Computed values

* silicon(IV) oxide in I-42d, at 8 GPa: PBE+D3(BJ) mean atomic volume 12 Å³/atom [measured: SiO2 (P3221) at ambient pressure: volume 12.56 Å³/atom (diffraction)]
* CuAu-ordered InGaSb2, +1% biaxial strain in the (001) plane: LDA strain component in the direction normal to (001) -1.060 %
* Sr2ZrHfO6 in Amm2: SevenNet-0+D3(BJ) (machine-learned potential) mean atomic volume 14 Å³/atom
* ScInGa2O6 in R3, R3 order with 38% unlike pairs: HSE06 calculated band gap Eg 4.5 eV
* TaZrCN in P3m1, -1.2% uniaxial strain along [1-100]: PBEsol average lateral strain 0.272 %
* monoclinic tungstia in P2_1/c, +1.6% biaxial strain in the (001) plane: PBEsol calculated band gap Eg 1.2 eV [measured: unstrained WO3 (P21/c): band gap 2.6 eV (bulk)]
* SrSi2 in Pnma: PBEsol calculated band gap Eg 0.5 eV [measured: SrSi2 (P4132): band gap 0.04 eV (infrared optical conductivity)]
* Al3BN4 in P-43m: SevenNet-l3i5 (machine-learned potential) heat of formation -1.2 eV atom⁻¹
* Pd2InAl3 in Fmm2: PBEsol heat of formation -0.5 eV atom⁻¹
* L10 CoPt: AM05 D(E) averaged from about 0.2 eV below to about 0.2 eV above EF 1.109 states/eV per atom, average Fermi velocity 3.824 10⁵ m/s, spin polarization ratio near the Fermi energy -64.11 %, maximum site-projected spin moment 1.927 μB [measured: ordered moment 1.7 μB (for Co, on a powder)]
* Mo4SSe7 in P3m1: PBE+D3(BJ) mean atomic volume 19 Å³/atom
* GeSSe, 2D sheet: PBE (remark: doubtful) CBM depth below vacuum 5.5 eV